Calculations on half-Heusler TiPtGe (uniaxial strain ε = +0.8% along [001]) with PBE yield a static ε_r of 25.

Calculations on Y2O3 (R-3c) (under biaxial strain of +0.75% in the (0001) plane) with PET-OMAD-S (machine-learned potential) yield a strain-induced change in total energy of 1.877 meV per atom and an average in-plane normal stress (+ tensile, − compressive) of 2.656 GPa.

Calculations on a two-dimensional structure of GeS (at the lattice parameters of GeSe) with PBE yield an electron affinity of 3.5 eV.

With PBE, we obtain for In4PSb2As (Pm) a formation energy of -0.2 eV per atom.

With LDA, we obtain for TaWAl10 (P312) (uniaxial strain ε = +2.4% along [11-20]) (remark: doubtful) an electronic DOS in a window of about ±0.4 eV centered on the Fermi energy of 0.299 states/eV per atom.

With PBE, we obtain for Sb4Bi3Br3 (C2/m) (on the lattice of Sb4Bi3Cl3) a theoretical bandgap energy of 0.0 eV.

Calculations on ordered AlP0.5As0.5 (R3m) (+2.25% (11-20) biaxial strain, out-of-plane dimension fixed) with r2SCAN yield a theoretical smallest direct gap of 2.472 eV.

With PET-OMat-S (machine-learned potential), we obtain for KCaF3 (Pm-3m) (remark: without LO-TO splitting) a highest-frequency Γ mode without LO–TO splitting of 402 cm⁻¹.

Calculations on SnSi4C5 (Imm2) (+1% biaxial strain in the (001) plane, other dimensions held) with MACE-MPA-0 (machine-learned potential) yield a strain-induced change in total energy of 3.190 meV per atom and an average in-plane normal stress (+ tensile, − compressive) of 4.334 GPa.

Calculations on ordered Hf0.5Ti0.5N (P4/mmm) (strained +1.2% in shear between [100] and [001]) with LAK yield an electronic DOS in a window of about ±0.2 eV centered on the Fermi energy of 0.409 states/eV per atom, a mean Fermi velocity ⟨v_F⟩ of 7.401 10⁵ m/s, a strain-induced change in total energy of 0.698 meV per atom and a shear stress τ of 1.756 GPa.

With PBEsol, we obtain for RbKSn2O3 (R-3m) a theoretical smallest direct gap of 0.910 eV.

With PBEsol, we obtain for TaBaSe2 (P-6m2) a volume per atom of 26 Å3/atom.

With PBE+D3(BJ), we obtain for CsLuS2O8 (C2/m) (under biaxial strain of +0.5% in the (100) plane) an electron effective mass of 0.65 m_e.

With PBE, we obtain for a sheet of BAs a lowest optical phonon frequency at Γ (imaginary shown as negative) of 183.3 cm⁻¹.

With PBE+D3, we obtain for AuSbTe2 (R3m) (under biaxial strain of -3% in the (11-20) plane) an electronic DOS in a window of about ±0.2 eV centered on the Fermi energy of 0.566 states/eV per atom.

With PBEsol+U, we obtain for rutile TiO2 a directionally averaged hole effective mass (harmonic mean) of 2.370 m_e. In the lab, TiO2 (anatase, I41/amd) shows a hole mass of 0.8 m_e.

Calculations on WSTe (R3m) (2 GPa) with HSE06@PBE yield a theoretical smallest direct gap of 2.251 eV.

Calculations on Cu2O (Pn-3m) with LDA yield a theoretical smallest direct gap of 0.686 eV. When Cu2O (Pn-3m) is measured, the band gap is 2.2 eV (direct).

Calculations on ordered Ta1.5Nb0.5O5 (Pm) (strained +4.5% in shear between [100] and [010]) with HSE06@PBE yield a theoretical smallest direct gap of 4.596 eV.

With rigid-ion Morse (force field), we obtain for cubic SrTiO3 (Pm-3m) (at 3 GPa) a volume per atom of 12 Å3/atom. As measured, SrTiO3 (Pm-3m) at ambient pressure has a volume of 11.91 Å³/atom (diffraction).

With PET-MAD-S 1.6 (machine-learned potential), we obtain for TlGaPAs (Pmm2) (uniaxial strain ε = +1% along [001]) a lowest optical phonon frequency at Γ (imaginary shown as negative) of 51.96 cm⁻¹.

With optB88-vdW+U, we obtain for Rb2MnF6 (Fm-3m) (under biaxial strain of +1.6% in the (111) plane) a largest local spin magnetic moment μ_spin of 2.905 Bohr magnetons.

Calculations on LuAlTa2Se8 (Cm) with HSE06 yield a theoretical bandgap energy of 1.1 eV.

Calculations on AlIn2Ga3N6 (Cm) with LDA yield an electron effective mass of 0.15 m_e.